Computed values

Calculations on A15 V3Ir [Pm-3n] with vdW-DF3-opt2 yield an atomic volume of 13 Å^3/atom. Experiment gives it a volume of 13.70 Å³/atom (diffraction). With PET-MAD (a learned potential that was trained on r2SCAN), at its own relaxed structure and not DFT's, we obtain for F3Sb [Ama2, no. 40] an atomic volume of 16 Å^3/atom. In experiments on it, the volume is 16.76 Å³/atom (diffraction). Calculations on Rh2Si [Pnma, no. 62] with rev-vdW-DF2 yield an atomic volume of 13 Å^3/atom. Calculations on FeSi-type ReSi with optB86b-vdW yield an atomic volume of 14 Å^3/atom. Measurements on it find a volume of 13.61 Å³/atom (diffraction). Calculations on RhSn2 [I4/mcm, no. 140] with r2SCAN0 yield an atomic volume of 19 Å^3/atom. In the lab, it shows a volume of 19.25 Å³/atom (diffraction). Calculations on spinel CdS4Yb2 with optB88-vdW yield an atomic volume of 25 Å^3/atom. In the lab, it shows a volume of 24.24 Å³/atom (diffraction). With BLYP, we obtain for delta-YH2 [Fm-3m] an atomic volume of 12 Å^3/atom. As measured, it has a volume of 12.02 Å³/atom (diffraction). With HSE06+D3, we obtain for Nowotny–Juza CdLiP an atomic volume of 18 Å^3/atom. Calculations on D022 Ni3V with DFT-PBEsol yield an atomic volume of 11 Å^3/atom. Experimentally, it has a volume of 11.31 Å³/atom (diffraction). With PET-OMat (a learned potential that was trained on PBE), at its own relaxed structure and not DFT's, we obtain for Sc5Si3 [P63/mcm, no. 193] an atomic volume of 20 Å^3/atom. With r2SCAN+D3, we obtain for NTi an atomic volume of 9 Å^3/atom. Experimentally, it has a volume of 9.51 Å³/atom (diffraction). With DFT-r2SCAN, we obtain for CdCl2-type Cl2Ni an atomic volume of 21 Å^3/atom. Experimentally, it has a volume of 20.31 Å³/atom (diffraction).